PET-OMAD-S+D3(BJ) (machine-learned potential) run on cubic LiBeZrAu [No. 216] finished: cell volume per atom = 14.5 Å³/atom
PBEsol run on lucabindiite (KAs4O6Cl) finished: cell volume per atom = 17.8 Å³/atom [lab value: volume 17.68 Å³/atom (diffraction)]
rigid-ion Morse (force field) run on tetragonal MgNiO2 [No. 141], -1% (001) biaxial strain (remark: not the ground state) finished: cell volume per atom = 9.2 Å³/atom
MACE-MPA-0 (machine-learned potential) run on cubic CeSn3O8 [No. 221] finished: cell volume per atom = 11.9 Å³/atom
LDA run on tetragonal Ba2Al [No. 139] (remark: doubtful: it relaxed to a cell whose proportions differ from the given one's by over 8%) finished: cell volume per atom = 37.9 Å³/atom
PBEsol run on CuAu-ordered silver indium selenide finished: cell volume per atom = 27.3 Å³/atom [lab value: AgInSe2 (I-42d): volume 27.27 Å³/atom (diffraction)]
MACE-MPA-0 (machine-learned potential) run on triclinic scandium dioxide (ScO2) [No. 2], under uniaxial strain of +1% in the [001] direction finished: cell volume per atom = 11.5 Å³/atom
PET-MAD-S 1.6 (machine-learned potential) run on tetragonal Mg3CuAg2 [No. 123] finished: cell volume per atom = 17.0 Å³/atom
r2SCAN+D3(BJ) run on tetragonal Cs3Au2Br [No. 123] finished: cell volume per atom = 38.3 Å³/atom
r2SCAN+SOC run on monoclinic Hg3AsClI2 [No. 6] finished: cell volume per atom = 33.5 Å³/atom
r2SCAN run on monoclinic Cd2Hg2SeS2Te [No. 6], under uniaxial strain of +1% in the [010] direction finished: cell volume per atom = 28.9 Å³/atom
rSCAN run on tetragonal GeSi3 [No. 115], +0.75% (001) biaxial strain finished: cell volume per atom = 20.9 Å³/atom